DFT results

YInSb2S8 in C2/m; LDA; volume: 22.0 Å³/atom
Co4FeNi3 in Im-3m; PBEsol; volume: 10.6 Å³/atom
Ca2LaTaO6 in R-3; OFR2; volume: 14.3 Å³/atom
Ba2FeAg intermetallic in R3m; r²SCAN; volume: 39.6 Å³/atom
RuCoNiAl3 intermetallic in P4mm, (110) plane strained biaxially by +1%; HSE06; volume: 12.3 Å³/atom
LaScPt2Zn intermetallic in I-4m2; PET-OMAD-S (machine-learned potential); volume: 20.4 Å³/atom
Nb4CN in Cmmm; AM05; volume: 13.8 Å³/atom
MgIn2Cl4 in C2/m; r²SCAN; volume: 27.6 Å³/atom
copper chromium oxide (CuCrO2) in Cmcm; r²SCAN; volume: 10.8 Å³/atom [experiment: CuCrO2 (R-3m): volume 10.91 Å³/atom (diffraction)]
α-Zn3V2O8; r²SCAN; volume: 11.1 Å³/atom
scandium hafnium nitride (Sc2HfN3) in Immm; PBEsol; volume: 11.2 Å³/atom
Ta2AuAl in P4/mmm; rSCAN; volume: 16.8 Å³/atom
TaIrNi intermetallic in P6_3/mmc; HISS; volume: 13.7 Å³/atom
cesium gold oxide (CsAuO) in Cmcm; r²SCAN; volume: 30.8 Å³/atom [experiment: CsAuO (I4/mmm): volume 26.54 Å³/atom (diffraction)]
tetragonal SiS2, uniaxial [110] strain of +2.25%; PET-OMat-S (machine-learned potential); volume: 23.6 Å³/atom [experiment: unstrained SiS2 (I-42d): volume 21.34 Å³/atom (diffraction)]
BaCu2SiSe2Te2 in C2; PBEsol; volume: 26.3 Å³/atom
KNa2LaI6 in R3; r²SCAN+D3(BJ); volume: 42.2 Å³/atom
CrB-type YGe in Cmcm, (001) plane strained biaxially by +1.6%; r²SCAN; volume: 23.2 Å³/atom
Ga2Ge2O7 in C2/m; HSE06; volume: 11.3 Å³/atom
manganese chromium tin oxide (MnCr2SnO6) in R3; HISS; volume: 10.5 Å³/atom
lead hafnium selenide (PbHfSe3) in P-1; r²SCAN+rVV10+SOC; volume: 27.6 Å³/atom
tantalum niobium copper silicide (TaNbCu2Si4) in P4mm; r²SCAN; volume: 13.9 Å³/atom
barium cadmium oxide (Ba2CdO3) in Immm; SevenNet-0 (machine-learned potential); volume: 19.0 Å³/atom
strontium calcium zinc arsenide (SrCaZnAs2) in Cmc2_1, (100) plane strained biaxially by -0.8%; HSE06; volume: 25.0 Å³/atom